DFT results

formula; space group; case; functional; remark; result; expt.
beta-molybdenum digermanide; -; ε_[100] = +1.5%, uniaxial; r²SCAN; -; "mean density of states in a window of roughly ±0.2 eV centred on EF 0.156 states/eV per atom; mean Fermi speed 4.089 10⁵ m/s; ΔE vs. the undeformed cell 3.013 meV per atom; uniaxial normal stress (compression negative) 4.384 GPa"; -
intermetallic YMn3Al9; C2/m, No. 12; -; HISS; -; computed bandgap 0.0 eV; -
Ge2MnSe4; C2/m; spins up-up-down; rev-vdW-DF2; -; magnetic moment per atom 0.1 μB/atom; -
antimony trisulfide (Sb2S3); -; free-standing 2D crystal; HSE06@PBE; doubtful: the cells may differ in a second way, such as a distortion that only some of them made, so their differences needn't come from the stated change; conduction band minimum below the vacuum level 4.0 eV; -
Pb3Se4 (lead selenide); C2/m, No. 12; -; r²SCAN; -; V/N 30 Å³ per atom; -
ordered Si0.125Ge0.875; P-4m2, No. 115; -; PET-OMat-S (machine-learned potential); -; "elastic constant C44 55.53 GPa; Poisson's ratio from the Hill-averaged bulk and shear moduli 0.195; empirically predicted hardness HV 6.780 GPa; speed of sound (longitudinal, polycrystalline) 4.992 km/s; vt (polycrystal) 3.073 km/s; elastic Debye temperature θD 352.8 K"; -
intermetallic Nb6Mg3Ag; Amm2, No. 38; same cell size and shape as Nb6AgHg3; r²SCAN; -; "mean density of states in a window of roughly ±0.2 eV centred on EF 0.711 states/eV per atom; G_VRH 43.38 GPa; VRH-averaged elastic modulus E 113.6 GPa; Poisson's ratio from the Hill-averaged bulk and shear moduli 0.309; speed of sound (longitudinal, polycrystalline) 4.905 km/s; vt (polycrystal) 2.578 km/s"; -
zinc telluride (ZnTe); P42/mnm, No. 136; +4.5% shear, axes [110] and [001]; PBEsol+U; -; "median photon energy of the optical transitions 4.308 eV; ΔE vs. the undeformed cell 3.353 meV per atom; shear stress 0.821 GPa"; -
intermetallic FeCoPtNi; Pmmm, No. 47; -; MACE-MPA-0 (machine-learned potential); -; bulk modulus 206 GPa; -
intermetallic AgCd6Sn; P4/mmm, No. 123; -; PET-MAD-S 1.6 (machine-learned potential); -; V/N 21 Å³ per atom; -
Ba3Mg4Zn2Sb6 (barium magnesium zinc antimonide); P31m, No. 157; -; HSE; -; computed bandgap 1.2 eV; -
SnCdBeSiP4; I-4, No. 82; -; MACE-MPA-0 (machine-learned potential); -; V/N 21 Å³ per atom; -
tantalum diselenide (TaSe2); R-3m, No. 166; (0001)-plane biaxial strain: +0.8%; rev-vdW-DF2; -; "mean density of states in a window of roughly ±0.2 eV centred on EF 0.564 states/eV per atom; mean Fermi speed 4.788 10⁵ m/s; ΔE vs. the undeformed cell 1.088 meV per atom; mean biaxial stress (tension positive) 1.080 GPa"; -
intermetallic La2GdAg; I4/mmm, No. 139; -; PET-OMat-S (machine-learned potential); -; "G_VRH 20.27 GPa; VRH-averaged elastic modulus E 50.65 GPa; elastic constant C11 62.69 GPa; elastic constant C12 19.32 GPa; elastic constant C13 26.25 GPa; elastic constant C33 39.10 GPa"; -
Ag6Ge2O7; P21, No. 4; ε_[001] = +1%, uniaxial; PET-OMAD-S (machine-learned potential); -; V/N 14 Å³ per atom; unstrained Ag6Ge2O7 (P21): volume = 14.50 Å³/atom (diffraction)
ordered Sr2.5Ca0.5Mg2; P4/mmm, No. 123; -; PET-OMat-S (machine-learned potential); -; V/N 39 Å³ per atom; -
ordered RePtSe2.5Te1.5; P3m1, No. 156; -; DFT-LDA; -; "mean density of states in a window of roughly ±0.4 eV centred on EF 0.682 states/eV per atom; spin polarisation near the Fermi level 8.10 %"; -
intermetallic Mo5Rh3Ni2; Cm, No. 8; external pressure of 10 GPa; BLYP; -; mean density of states in a window of roughly ±0.2 eV centred on EF 0.896 states/eV per atom; -
magnesium acetylide (MgC2); P42/mnm, No. 136; -; HSE; doubtful; orientationally averaged effective hole mass (harmonic average) 1.323 m_0; -
intermetallic Ta2Ag9Ni; I4/mmm, No. 139; I4/mmm site ordering, fraction of unlike pairs = 56%; r²SCAN; -; ΔEf 0.3 eV/atom; -
ordered Ga0.8Al0.2As0.2P0.8; Imm2, No. 44; +2.25% shear, axes [100] and [010]; r²SCAN; -; computed bandgap 1.7 eV; -
CaTcF6 (calcium technetium fluoride); R-3, No. 148; (0001)-plane biaxial strain: -3%; GGA-PBEsol; doubtful: the cell's symmetry or starting geometry may have kept it from a lower structure; V/N 18 Å³ per atom; -
intermetallic NbWPd8; P4/m, No. 83; -; r²SCAN; -; V/N 15 Å³ per atom; -
molybdenum tetrabromide (MoBr4); C2/m, No. 12; -; r²SCAN; -; max. atomic spin moment ms 0.827 μ_B; -
LaNi2C4 (lanthanum nickel carbide); I41/amd, No. 141; -; GGA-PBEsol; -; mean density of states in a window of roughly ±0.4 eV centred on EF 0.374 states/eV per atom; -
ordered CaSn0.5Ge0.5O3; I4/m, No. 87; same cell size and shape as Ca2TiGeO6; evGW@r²SCAN; -; "computed lowest direct band-gap energy E_dir 6.055 eV; median photon energy of the optical transitions 13.27 eV"; -
Al2MnGeO6; R3, No. 146; same cell size and shape as MnAl2SnO6; HSE; -; "elastic constant C44 71.67 GPa; max. atomic spin moment ms 4.370 μ_B; Poisson's ratio from the Hill-averaged bulk and shear moduli 0.271; speed of sound (longitudinal, polycrystalline) 7.874 km/s; vt (polycrystal) 4.413 km/s; elastic Debye temperature θD 680.4 K"; -
PbCuSiP3; Cm, No. 8; same cell size and shape as CuGeSiP3; r²SCAN; -; "mean nearest-neighbor separation 2.284 Å; mean Pb-site bond distance (CN = 4) 2.700 Å"; -
ordered Ta0.5Nb0.5I3Br; C2, No. 5; +1.5% [010] uniaxial strain, lateral dimensions fixed; rVV10; -; conduction-band effective mass 1.27 m_0; -
carbon ditelluride (CTe2); P42/mnm, No. 136; external pressure of 1.5 GPa; r²SCAN+D3(BJ)-ATM; -; V/N 32 Å³ per atom; -
BaAu2Si; R3m; -; HSE; -; computed bandgap 0.0 eV; -
Lu2Co3NiSi4; I212121; -; GGA-PBEsol; -; V/N 14 Å³ per atom; -